Simulation summary

compound  space group  system  theory  remark  result  experiment
trigonal Ni6AuCu2Sn3  #164  (10-10) face, 7.3 Å film  GGA-PBE  -  density of electronic states g(E) within roughly 0.2 eV on either side of the Fermi level 0.703 states/eV per atom  -
Pt2GeSi  P21  (001) surface, 10.9 Å film  PET-MAD-S 1.6 (machine-learned potential)  doubtful  surface energy per unit area 0.85 J/m2  -
rhombohedral Ga2AlInO6  #146  Ti_Ga center (site 1 of 2), 1 in 8  GGA-PBE  -  cell parameter a 5.163 angstrom; c-axis lattice parameter 13.68 angstrom; ⟨d⟩ from the doped site to its 6 NNs 2.041 angstrom; volume change per atom 1.019 %  -
FeSi-type PtAl  -  -  r2SCAN+rVV10  doubtful  density of electronic states g(E) within roughly 0.2 eV on either side of the Fermi level 0.165 states/eV per atom  -
triclinic silica  #1  -  PBE0@PBE  -  computed largest spacing between adjacent energy levels near the Fermi level 8.309 eV; computed energy gap between occupied and unoccupied states 8.309 eV  SiO2 (α-quartz, P3121): band gap 8.9 eV
tetragonal strontium titanate  -  -  GGA-PBE  -  cell volume per atom 12.2 Å³ per atom  volume 11.84 Å³/atom (diffraction)
trigonal Sn2GeSi  #156  -  GFN1-xTB (tight binding)  -  cell volume per atom 27.6 Å³ per atom  -
SnSiC2  R3m  -  PET-OMat-S (machine-learned potential)  -  lowest zone-center optical phonon frequency (negative if imaginary) 174.8 cm⁻¹  -
trigonal SnSiGe2  #157  -  GGA-PBEsol  -  calculated density 4.873 g/cc; mean NN distance 2.459 angstrom; cell parameter a 7.124 angstrom; c-axis lattice parameter 6.794 angstrom; average distance between Ge and its 4 nearest neighbours 2.523 angstrom; average distance between Si and its 4 nearest neighbours 2.491 angstrom  -
hexagonal Ge3Si3N8  #174  neutral Va_Si center, 28-atom cell, from the pure elements  GGA-PBEsol  doubtful: it includes the strain energy of another functional's geometry  ΔE_f 11.75 eV  -
La2Ni2Pd2Zn3Ge3  P-3m1  -  GGA-PBEsol  -  cell volume per atom 17.1 Å³ per atom  -
trigonal Pt2Ga3  #164  (0001) face, 21.0 Å film  GGA-PBEsol  -  electron work function 4.49 eV  -
trigonal zirconium molybdate  #164  two-dimensional crystal, 1 layer  DFT-LDA  -  effective mass of electrons 0.62 m0  -
triclinic Hf2CN  #2  Cl_C center, 1 in 8  r²SCAN  doubtful  ΔE_sub 2.86 eV  -
rhombohedral Ti7CN6  #166  O_N center (site 2 of 3), 16.7% O  GGA-PBE  -  density of electronic states g(E) within roughly 0.4 eV on either side of the Fermi level 0.415 states/eV per atom  -
hexagonal aluminum monoxycarbide  #187  -  GGA-PBE  -  enthalpy of formation -1.22 eV atom⁻¹  -
trigonal HgZnSe2  #156  (11-20) face, 4.1 Å film  GGA-PBEsol  -  E_vac − E_VBM 5.81 eV  -
monoclinic LaY5Nb2O14  #12  -  r²SCAN  -  enthalpy of formation -3.70 eV atom⁻¹  -
rhombohedral RbScO2  #166  (11-20) face, 6.4 Å film  DFT-LDA  -  E_vac − E_VBM 4.10 eV  -
InGa3O6  Cm  F substituting for O (site 6 of 6), 1 in 18  GGA-PBE  -  ΔE_sub 0.08 eV  -
FePd  R-3m  (11-20) surface, 6.7 Å film  DFT-LDA  -  magnetic moment 1.64 Bohr magnetons per atom  -
Sn3GeSi4C8  R3m  -  PET-MAD-S 1.6 (machine-learned potential)  -  shear modulus (VRH average) 131.8 GPa; E_VRH 318.2 GPa; elastic modulus C11 378.4 GPa; elastic modulus C12 94.97 GPa; elastic modulus C13 63.21 GPa; elastic modulus C33 428.2 GPa  -
monoclinic InAlS2O  #5  -  GGA-PBEsol  -  cell volume per atom 16.2 Å³ per atom  -
monoclinic AlGaO3  -  (100) face, 17.7 Å film  GGA-PBE  doubtful: it includes the strain energy of another functional's geometry  surface energy per unit area 0.42 J/m2  -